compound & symmetry & case & measured & functional & remark & result \\
\hline
tetragonal Fe2As & P4/nmm & +1.5% biaxial strain in the (001) plane & - & DFT (PBE) & - & net magnetic moment μ 1.12 μB/atom \\
SrCaO2 & R-3m & +2.4% uniaxial strain along [0001] & - & DFT (r2SCAN) & - & volume 15.6 Å3/atom \\
monoclinic SnSi2O6 & C2 & - & - & DFT (PBE) & - & volume 14.9 Å3/atom \\
tetragonal Al2Ga2PAs3 & P-4m2 & (001) in-plane biaxial strain of +1%, no out-of-plane cell relaxation & - & DFT (r2SCAN) & - & total (electronic + ionic) dielectric constant 11.7 \\
wurtzite BeSe & P63mc & - & BeSe (zinc blende (B3), F-43m): bulk modulus = 92.2 GPa (powder, 300 K) & PET-OMat-S (machine-learned potential) & - & bulk elastic modulus 75 GPa \\
Hf4C3N & Cmmm & - & - & LDA (VWN) & - & average DOS within approximately ±0.2 eV of the Fermi level 0.172 states/eV per atom \\
MoWSe3Te & - & sheet, uniaxial strain of +1.5% in the sheet plane, transverse to the shortest primitive vector & - & DFT (PBE) & - & theoretical electronic band gap 1.24 eV \\
monoclinic Al2GaInP4 & Pm & Pm atomic arrangement with 62% mixed pairs & - & GFN1-xTB (tight binding) & - & volume 22.7 Å3/atom \\
Ru2NiAl3 & Cmmm & -0.75% biaxial strain in the (001) plane & - & SevenNet-l3i5 (machine-learned potential) & - & volume 13.1 Å3/atom \\
TiO2 & P3221 & - & - & DFT (r2SCAN) & doubtful: it includes the strain energy of another functional's geometry & E − E(P6422) -0.01 meV per atom \\
monoclinic GeSi2O6 & C2 & - & - & GLLB-SC & doubtful & directional harmonic mean hole mass ⟨1/mh*⟩⁻¹ 3.802 mₑ \\
tetragonal TiZrSr2O6 & I4/m & +0.75% (100) biaxial strain & - & rigid-ion Morse (force field) & - & volume 13.2 Å3/atom \\
tetragonal CrSrO4 & I41/amd & using the CaCrO4 cell parameters & - & DFT (PBEsol) & - & average nearest-neighbour interatomic distance 1.755 Å; mean distance d_avg of the 8 nearest atoms from the Sr site 2.439 Å \\
rock-salt ZrN & - & +1.5% [001] uniaxial strain & unstrained ZrN (Fm-3m): volume = 11.99 Å³/atom (diffraction) & PET-OMAD-S (machine-learned potential) & - & volume 11.9 Å3/atom \\
tetragonal MoWO6 & P4mm & (001) in-plane biaxial strain of -1.5%, no out-of-plane cell relaxation & - & PET-MAD-S 1.6 (machine-learned potential) & without LO-TO splitting & highest-frequency Γ mode without LO–TO splitting 1049 1/cm \\
CdZnTe2 & P3m1 & - & - & DFT (PBE) & - & Voigt–Reuss–Hill shear modulus 16.22 GPa; isotropic Young's modulus in the Voigt–Reuss–Hill (VRH) scheme 42.61 GPa; elastic stiffness constant C11 59.21 GPa; elastic stiffness constant C12 28.53 GPa; elastic stiffness constant C13 22.94 GPa \\